formula & symmetry & case & theory & remark & result & lab value \\
\hline
LiCu4Mg5(SO4)5F5 & #2 & - & hybrid DFT (HSE06) & - & calculated band gap 4.3 eV & - \\
Ti2GeC MAX phase (20-21) & - & - & DFT (r2SCAN) & - & surface energy 2.0 J/m² & - \\
Ag3BiS3 & #161 & Pb(Bi) defect & the study of a defect (r²SCAN, against HSE06's band edges) & - & defect's formation energy in mid-gap, under the growth that favours it -0.24 eV & - \\
orthorhombic beryllium silicon nitride & #33 & - & DFT (r2SCAN) & - & formation energy -1.4 eV per atom & - \\
AuInSe2 & #121 & - & HSEsol & - & calculated least direct gap 2.68 eV; calculated band gap with spin-orbit coupling 2.34 eV; density 6.97 g/cm³; energy above competing phases -11 meV/atom & - \\
LuMnB2 (100) & #62 & - & DFT (r2SCAN) & - & work function 4.2 eV & - \\
FeCo2Ge4 & C2/m & (20-1) surface & DFT (r2SCAN) & - & surface energy 1.3 J/m² & - \\
Ta2Co3Ga & P63/mmc & - & DFT (r2SCAN) & - & bulk modulus 204 GPa & - \\
Bi12GeO20 & I23 & - & hybrid DFT (HSE06) & - & calculated band gap 3.6 eV & band gap = 3.2 eV \\
Y10Th5H4O20F6 & C2/m & - & hybrid DFT (HSE06) & - & formation energy -3.6 eV per atom & - \\
Pd6AsS & #11 & - & hybrid DFT (HSE06) & - & calculated band gap 0.0 eV & - \\
Zn3W2TeO12 & P2/c & - & hybrid DFT (HSE06) & - & formation energy -1.7 eV per atom & - \\
beryllium tungstate (10-12) & #181 & - & DFT (r2SCAN) & - & ionization potential 7.9 eV & - \\
Ca7CdO8 & #123 & - & DFT (r2SCAN) & - & volume 14 Å³ per atom & - \\
Zn4PSeSCl & #82 & - & derived from HSE06, and from the study of doping limits (r²SCAN, against HSE06's band edges) & - & span between the two doping limits 0.53 eV & - \\
Li4CaSi2S2 & #164 & - & DFT (r2SCAN) & - & net magnetic moment 0.0 μB per atom & - \\
Mg35Mn4GeO40 & #12 & - & r²SCAN+U & - & largest atomic moment 4.23 μB; magnetisation 0.00 T; lead of parallel spins over the best other order -48 meV per magnetic atom & - \\
La2SnO5 (110) & #62 & - & DFT (r2SCAN) & - & surface energy 0.9 J/m² & - \\
tin tungstate (211) & #198 & - & r²SCAN+U+rVV10 & - & surface energy 0.5 J/m² & - \\
Rh5AgSn2 & #141 & - & DFT (PBEsol) & - & shear modulus 74 GPa; Young's modulus 200 GPa & - \\
RbCuTe (111) & #129 & - & r²SCAN+rVV10 & perhaps lowered by a distortion & surface energy 0.2 J/m² & - \\
Gd2LuTiO5N & Cmc21 & - & DFT (r2SCAN) & the magnetic order is undecided & largest atomic moment 6.83 μB; magnetisation 0.00 T; lead of parallel spins over the best other order -0.8 meV per magnetic atom & - \\
CsCl-type MnNi & - & - & DFT (r2SCAN) & - & net magnetic moment 2.4 μB per atom & - \\
EuAg7Cd4InSn3Te12S4 & #1 & - & r²SCANh & - & density 5.69 g/cm³; energy above competing phases 92 meV/atom & - \\